DFT results

## ordered Cd0.5Zn0.5Te [Cm], (001) biaxial strain, ε = -1.5%
DFT-PBEsol results
calculated min. direct gap: 0.858 eV

## ordered SnS1.5Se0.5 [Imm2], -1.2% uniaxial strain parallel to [100]
vdW-DF results
remark: doubtful
direction-averaged hole mass mh (harmonic mean): 0.557 m0

## Sn2Co2Th [P4/nmm], ferromagnetic (100) planes stacked antiferromagnetically
DFT-PBEsol results
average volume per atom: 19.0 Å³ per atom

## ordered LuTa0.5Nb0.5O4 [Immm], +1.2% uniaxial strain parallel to [001]
DFT-r2SCAN results
average volume per atom: 13.0 Å³ per atom

## MnPdSb [I-4m2]
DFT-PBEsol results
remark: not the ground state
DOS near EF (about ±0.4 eV): 0.464 states/eV per atom
largest atomic spin magnetic moment: 3.974 μ_B
observed: MnPdSb (half-Heusler, F-43m): ordered moment = 3.95 μB (for Mn, spin moment only, XMCD sum rules)

## SnSi3C2Ge2 [P3m1]
r²SCAN+rVV10 results
remark: doubtful: it includes the strain energy of another functional's geometry
E_form: 0.22 eV per atom

## ordered Mg0.125Cd0.875Se0.375Te0.625 [Cm], +0.5% uniaxial strain parallel to [010]
DFT-PBE results
energy difference ΔE with respect to the unstrained lattice: 0.089 meV atom⁻¹
stress along the uniaxial loading direction (positive for tension): 0.181 GPa

## ordered Hf0.25Ti0.75O2 [P-4m2]
HSE06+D3(BJ)-ATM results
calculated min. direct gap: 3.909 eV

## Zr3TiS4Se4 [P3m1]
PET-MAD-S 1.6+D3(BJ) (machine-learned potential) results
Voigt–Reuss–Hill shear modulus: 23.79 GPa
E_VRH: 58.51 GPa
stiffness matrix element C11: 122.4 GPa
stiffness matrix element C12: 22.13 GPa
stiffness matrix element C13: 10.91 GPa
stiffness matrix element C33: 40.23 GPa

## ScYN2 [P4/mmm], +1.8% [001]/[110] shear strain
PBE0 results
calculated E_gap: 1.67 eV

## ordered Sn0.1Si0.4Ge0.5 [I-4m2], +1% uniaxial strain parallel to [001]
DFT-PBEsol results
a-axis length: 3.983 angstrom
cell length c: 28.54 angstrom
mass per unit volume: 4.359 g/cc
average nearest-neighbor distance: 2.432 angstrom
shortest center-to-vertex distance in the Ge coordination polyhedron: 2.409 angstrom
distance from germanium to the furthest atom in its first coordination sphere: 2.587 angstrom

## ordered Ba0.5Sr0.5FCl [Imma], -0.75% uniaxial strain parallel to [001]
TPSS results
calculated min. direct gap: 5.931 eV

## ScLiNa2F6 [Fm-3m]
PET-MAD-S 1.6 (machine-learned potential) results
remark: without LO-TO splitting
maximum zone-center phonon frequency (no LO-TO splitting): 579 cm-1

## ordered Ga0.5Al0.5P0.25As0.75 [P-4m2], (001) biaxial strain, ε = +1%
DFT (LDA) results
direction-averaged hole mass mh (harmonic mean): 0.190 m0

## SnSi5C3Ge3 [Pm]
DFT-r2SCAN results
calculated E_gap: 0.00 eV

## SnSi2CGe2 [Cm], +1.2% biaxial strain in the (001) plane
DFT-r2SCAN results
remark: doubtful
DOS near EF (about ±0.2 eV): 0.108 states/eV per atom

## LiSbS2 [Pmmm]
DFT (LDA) results
remark: without LO-TO splitting
maximum zone-center phonon frequency (no LO-TO splitting): 468 cm-1

## wurtzite InAs, (0001) biaxial strain, ε = +3%
GFN1-xTB (tight binding) results
minimum optical phonon frequency ω_min at the Γ point (imaginary modes negative): 22.14 cm-1

## inverse spinel Ga2MgO4 [Imma]
DFT-PBE results
average volume per atom: 10.5 Å³ per atom

## Ir7V4Si6 [Im-3m]
DFT-PBE results
a-axis length: 7.871 angstrom

## SnSi3O8 [Cmmm], +3.38% shear strain between [010] and [001]
DFT-PBEsol results
electron effective mass m*: 0.35 m0

## hexagonal-diamond Ge
DFT (LDA) results
remark: without LO-TO splitting
maximum zone-center phonon frequency (no LO-TO splitting): 297 cm-1
observed: highest zone-centre phonon = 299 cm⁻¹ (4-layer polytype, powder, Raman)

## Al6NbMo [C2/m]
DFT (LDA) results
DOS near EF (about ±0.2 eV): 0.416 states/eV per atom

## Ni3CoSi8 [C2/m], (010) biaxial strain, ε = +1.5%
DFT-PBE results
distance from silicon to the furthest atom in its first coordination sphere: 2.718 angstrom
εzz (z normal to the (010) plane): -1.155 %